First-principles data

At the DFT-PBEsol level, calcium hexafluorozirconate (space group #12) (in the unit cell of CaTiF6) shows a minimum optical phonon frequency ω_min at the Γ point (imaginary modes negative) of -49.74 cm^-1, a one-third of the trace of the high-frequency dielectric tensor of 2.084 and a zero-frequency electronic refractive index (directional average) of 1.444.
According to DFT-HSE06, TaNb3Co4Si4 (space group #215) has a calculated band-gap energy of 1.60 eV.
At the DFT-PBEsol level, TaMoSi (space group #63) shows a density of electronic states g(E) within roughly 0.2 eV on either side of the Fermi level of 0.502 states/eV per atom, a modulus of rigidity (Hill average) of 97.50 GPa, a Young's modulus (Voigt–Reuss–Hill average) of 256.8 GPa, a Drude ħω_p (rms average over x, y and z) of 4.369 eV, a directionally averaged resistivity–mean free path product of 13.28 10⁻¹⁶ Ω m² and a Poisson's ratio (Voigt–Reuss–Hill average) of 0.317.
At the DFT-PBEsol level, zinc-blende gallium phosphide shows a volume of 20.1 Å³ per atom. When it is measured, the volume is 20.24 Å³/atom (diffraction).
According to DFT-r2SCAN, stannite Ag2CoSnS4 ((100) in-plane biaxial strain of +1.6%, no out-of-plane cell relaxation) has a calculated band-gap energy of 0.47 eV.
According to r2SCAN+D3(BJ), HfZrTiS6 (space group #8) (-2.4% [010] uniaxial strain) has an elastic strain energy of 5.814 meV atom⁻¹ and an axial stress under uniaxial loading (tensile positive) of -3.686 GPa.
At the HISS level, VCo3Al2 (space group P4/mmm) shows a magnetic moment of 0.59 Bohr magnetons per atom.
At the M06-HF level, Ba2AuBi (space group Fm-3m) (on the lattice of Ba2AuSb) shows a calculated band-gap energy of 4.85 eV.
At the BLYP level, CaMg (space group Pm-3m) (on the lattice of CaZn) shows a density of electronic states g(E) within roughly 0.2 eV on either side of the Fermi level of 0.818 states/eV per atom, a ⟨v_F⟩ of 5.130 10⁵ m/s, a Drude ħω_p (rms average over x, y and z) of 5.273 eV and a directionally averaged resistivity–mean free path product of 10.90 10⁻¹⁶ Ω m².
According to TM, BeCd5Se2Te4 (space group #156) has a volume of 30.2 Å³ per atom.
At the r2SCAN+D3(BJ)-ATM level, Cd3Hg2Te5 (space group Imm2) shows a hole effective mass (harmonic mean over directions) of 0.123 m₀.
According to DFT-r2SCAN, γ-magnesium orthogermanate has an E_f of -2.62 eV atom⁻¹.
According to DFT-PBEsol, In3PBi2 (space group P3m1) has an elastic stiffness c44 of 14.65 GPa, a Poisson's ratio (Voigt–Reuss–Hill average) of 0.331, a v_L (polycrystal) of 3.089 km s⁻¹, an aggregate shear-wave velocity V_S of 1.554 km s⁻¹ and an elastic Debye temperature θ_D of 161.1 K.
At the DFT-r2SCAN level, MgZn5S4Se2 (space group P3m1) (+2% biaxial strain in the (0001) plane) shows a relative change in the (0001) interplanar spacing of -1.199 %.
According to DFT (LDA), HfTiSe2Te2 (space group #6) ((100) plane strained biaxially by +1%) has a calculated band-gap energy of 0.00 eV.
At the DFT-r2SCAN level, Ga4AlSb5 (space group Imm2) (+2.25% shear strain between [001] and [010]) shows a minimum optical phonon frequency ω_min at the Γ point (imaginary modes negative) of 49.95 cm^-1.